Calculated properties

Within SevenNet-l3i5 (machine-learned potential), Al2CS (R-3m) (+1% [1-100] uniaxial strain) is found to have an energy relative to the unstrained cell of 0.770 meV/atom and a uniaxial stress, positive in tension of 1.990 GPa.
Hg6S3SeTe2 (P3m1) was studied in DFT (LDA), where its calculated band gap equals 0.00 eV.
TiTaSiGe (Pmmm) ((001) biaxial strain, ε = -1%) was studied in DFT-r2SCAN, where its density of states within about 0.2 eV of the Fermi level equals 0.430 states/eV per atom, its energy relative to the unstrained cell equals 2.081 meV/atom and its mean in-plane stress, positive in tension equals -2.032 GPa.
Within MACE-MPA-0 (machine-learned potential), Be3ZnO4 (Amm2) (+2.25% uniaxial strain along [010], other dimensions held) is found to have an energy relative to the unstrained cell of 3.424 meV/atom and a uniaxial stress, positive in tension of 5.587 GPa.
MgZn3O4 (Pm-3m) was studied in DFT-PBE, where its lattice constant a equals 4.318 Å, its density equals 5.866 g/cm³ and its mean distance to the nearest neighbour equals 2.159 Å.
Within MACE-MPA-0 (machine-learned potential), CdZnTi2O6 (R3) (remark: without LO-TO splitting) is found to have a highest zone-center phonon frequency of 687 cm-1.
Pb8S7Se (P2/m) ((001) biaxial strain, ε = -1.5%) was studied in DFT-HSE06, where its calculated band gap equals 0.64 eV.
SrFe2HfO6 (R3) (+3% biaxial strain in (0001), no Poisson relaxation) was studied in DFT-r2SCAN, where its calculated band gap equals 1.85 eV.
Within DFT-PBE, Sn2Si4C5Ge (P3m1) is found to have a formation energy of 0.38 eV/atom.
wurtzite CdO was studied in DFT-PBE, where its volume equals 17.1 Å³/atom. Experiment gives CdO (Fm-3m) a volume of 12.95 Å³/atom (diffraction).
Within GFN1-xTB (tight binding), Ga3AlN4 (Pmc21) (+1.5% [100] uniaxial strain) is found to have an energy relative to the unstrained cell of 1.289 meV/atom and a uniaxial stress, positive in tension of 2.144 GPa.
Within DFT-PBE, Mg3ZnO4 (R-3m) (+0.5% [11-20] uniaxial strain) (remark: without LO-TO splitting) is found to have a highest zone-center phonon frequency of 628 cm-1.